Simulation summary

With an estimate of Ce³⁺'s light (PBEsol ΔSCF and a learned potential's force constants, scaled to measurement), we obtain for calcite calcium carbonate an estimated energy of Ce³⁺'s 5d-4f emission of 3.52 eV.